Calculated properties

compound & symmetry & system & expt. & method & result \\
\hline
marcasite-type iron diphosphide & Pnnm, orthorhombic & - & density = 5.07 g/cm³ (X-ray), a = 4.99 Å (oP6, on the paper's own axes) & DFT (PBEsol) & crystal density 5.309 g/cm3; average nearest-neighbor distance ⟨dNN⟩ 2.214 Å; a-axis length 4.920 Å; lattice constant b 5.581 Å; cell parameter along the c axis 2.684 Å; average of the 4 shortest interatomic distances from the P site 2.230 Å \\
zirconium(IV) silicate & P6_3mc, hexagonal & - & ZrSiO4 (phase not stated): density = 4.7 g/cm³ & DFT (PBEsol) & crystal density 2.172 g/cm3; average nearest-neighbor distance ⟨dNN⟩ 1.680 Å; a-axis length 5.836 Å; cell parameter along the c axis 9.504 Å; average of the 4 shortest interatomic distances from the Zr site 1.942 Å \\
CsCl-type CsBr & Pm-3m & -2.4% biaxial strain in the (110) plane & unstrained CsBr (cubic, Pm-3m): density = 4.44 g/cm³ & DFT (PBEsol) & crystal density 4.764 g/cm3; average nearest-neighbor distance ⟨dNN⟩ 3.590 Å; shortest Br–X distance (X in the first shell) 3.590 Å; distance from Br to its farthest first-shell neighbor 3.690 Å; strain component in the direction normal to (110) 1.659 % \\
gallium(III) phosphate & Pmc2_1, orthorhombic & - & GaPO4 (α-quartz homeotype, P3121): density = 3.57 g/cm³ (single crystal, 298 K) & DFT (PBE) & crystal density 4.703 g/cm3; average nearest-neighbor distance ⟨dNN⟩ 1.759 Å; a-axis length 2.758 Å; lattice constant b 4.586 Å; cell parameter along the c axis 9.196 Å; average of the 6 shortest interatomic distances from the P site 1.759 Å \\
La2RuCuSb4 & P-4m2, tetragonal & - & - & DFT (PBE) & crystal density 7.569 g/cm3; average nearest-neighbor distance ⟨dNN⟩ 2.952 Å; a-axis length 4.463 Å; cell parameter along the c axis 10.24 Å; average of the 4 shortest interatomic distances from the Ru site 2.656 Å \\
ZrNb3Si4 & Pmm2, orthorhombic & - & - & DFT (PBE) & crystal density 6.089 g/cm3; average nearest-neighbor distance ⟨dNN⟩ 2.626 Å; a-axis length 3.626 Å; lattice constant b 7.633 Å; cell parameter along the c axis 4.752 Å; average distance from the Nb site to its first coordination shell 2.866 Å \\
Sr2NbTiO6 & I4/m, tetragonal & - & - & DFT (PBEsol) & crystal density 5.535 g/cm3; average nearest-neighbor distance ⟨dNN⟩ 2.111 Å; a-axis length 5.579 Å; cell parameter along the c axis 7.942 Å; average of the 6 shortest interatomic distances from the Nb site 1.996 Å \\
Sr2FeVO6 & P4/mmm, tetragonal & - & - & DFT (PBEsol) & crystal density 5.687 g/cm3; average nearest-neighbor distance ⟨dNN⟩ 2.036 Å; a-axis length 3.806 Å; average of the 12 shortest interatomic distances from the Sr site 2.693 Å \\
anti-Ruddlesden–Popper Ca4As2O & I4/mmm & - & a = 4.537 Å & DFT (PBEsol) & crystal density 3.505 g/cm3; average nearest-neighbor distance ⟨dNN⟩ 2.547 Å; a-axis length 4.500 Å; cell parameter along the c axis 15.26 Å; average of the 9 shortest interatomic distances from the As site 3.124 Å \\
HfNbTe4 & P2/m, monoclinic & - & - & rev-vdW-DF2 & crystal density 7.782 g/cm3; average nearest-neighbor distance ⟨dNN⟩ 2.831 Å; a-axis length 6.559 Å; lattice constant b 3.787 Å; cell parameter along the c axis 6.716 Å; conventional unit-cell parameter β 90.09 degrees \\
TaFeAl10 & P312 & - & - & DFT (PBEsol) & crystal density 4.649 g/cm3; average nearest-neighbor distance ⟨dNN⟩ 2.698 Å; a-axis length 4.871 Å; cell parameter along the c axis 8.805 Å; average of the 12 shortest interatomic distances from the Fe site 2.737 Å \\
LiCr2InF8 & I422, tetragonal & AFM stacking of FM (101) layers & - & DFT (PBE) & crystal density 4.302 g/cm3; average nearest-neighbor distance ⟨dNN⟩ 2.031 Å \\
ordered In0.5Ga0.5Sb & Pmmn, orthorhombic & at a pressure of 8 GPa & - & DFT (PBEsol) & crystal density 7.800 g/cm3; average nearest-neighbor distance ⟨dNN⟩ 2.780 Å; shortest In–X distance (X in the first shell) 2.817 Å; distance from In to its farthest first-shell neighbor 2.999 Å; ΔV/V -23.82 % \\
B2 TmMg & Pm-3m, cubic & - & a = 3.749 Å (diffraction) & DFT-LDA & crystal density 6.184 g/cm3; average nearest-neighbor distance ⟨dNN⟩ 3.230 Å; a-axis length 3.730 Å; average of the 8 shortest interatomic distances from the Mg site 3.230 Å \\
ordered GaP0.5Sb0.5 & Cm, monoclinic & - & - & DFT-LDA & crystal density 6.369 g/cm3; average nearest-neighbor distance ⟨dNN⟩ 2.530 Å; a-axis length 5.781 Å; lattice constant b 5.119 Å; cell parameter along the c axis 5.904 Å; conventional unit-cell parameter β 119.3 degrees \\
Fe6CoPt5 & P4/mmm, tetragonal & - & - & DFT (PBEsol) & crystal density 14.60 g/cm3; average nearest-neighbor distance ⟨dNN⟩ 2.612 Å; a-axis length 3.766 Å; cell parameter along the c axis 10.99 Å; average of the 12 shortest interatomic distances from the Pt site 2.646 Å \\
Al4PN3 & P-43m, cubic & - & - & DFT (PBEsol) & crystal density 2.976 g/cm3; average nearest-neighbor distance ⟨dNN⟩ 1.992 Å; a-axis length 4.656 Å; average of the 4 shortest interatomic distances from the Al site 2.022 Å \\
marcasite-type ruthenium diarsenide & - & - & density = 8.25 g/cm³ (marcasite, from X-ray cell), a = 5.41, b = 6.17 Å (on the paper's own axes) & DFT (PBE) & crystal density 8.093 g/cm3; average nearest-neighbor distance ⟨dNN⟩ 2.465 Å; a-axis length 5.483 Å; lattice constant b 6.239 Å; cell parameter along the c axis 3.010 Å; average of the 6 shortest interatomic distances from the Ru site 2.485 Å \\
zinc-blende tungsten mononitride & - & - & WN (phase not stated): density = 15940 kg/m³ & DFT (PBE) & crystal density 12.92 g/cm3; average nearest-neighbor distance ⟨dNN⟩ 2.021 Å; a-axis length 4.668 Å; minimum distance from W to any other atom 2.021 Å \\
HfTaReZn & F-43m & - & - & DFT (PBEsol) & crystal density 15.35 g/cm3; average nearest-neighbor distance ⟨dNN⟩ 2.780 Å; a-axis length 6.419 Å; average of the 8 shortest interatomic distances from the Hf site 2.780 Å \\
ordered Cs0.5Rb0.5MgF3 & P-6m2, hexagonal & - & - & DFT (PBE) & crystal density 3.515 g/cm3; average nearest-neighbor distance ⟨dNN⟩ 2.239 Å; a-axis length 6.269 Å; cell parameter along the c axis 5.288 Å; average of the 2 shortest interatomic distances from the F site 2.012 Å \\
NiSe2 & Pa-3 & - & density = 6.7948 g/cm³ (300 K), a = 5.96 Å (pyrite) & DFT-LDA & crystal density 7.460 g/cm3; average nearest-neighbor distance ⟨dNN⟩ 2.391 Å; a-axis length 5.778 Å; average of the 6 shortest interatomic distances from the Ni site 2.391 Å \\
CuZnO2 & F-43m & - & - & DFT (PBE) & crystal density 5.574 g/cm3; average nearest-neighbor distance ⟨dNN⟩ 1.972 Å; a-axis length 9.154 Å \\
ordered Ga0.5Al0.5As & P1, triclinic & P1 ordering & - & r2SCAN meta-GGA & crystal density 4.486 g/cm3; average nearest-neighbor distance ⟨dNN⟩ 2.454 Å; a-axis length 6.947 Å; lattice constant b 8.021 Å; cell parameter along the c axis 8.022 Å \\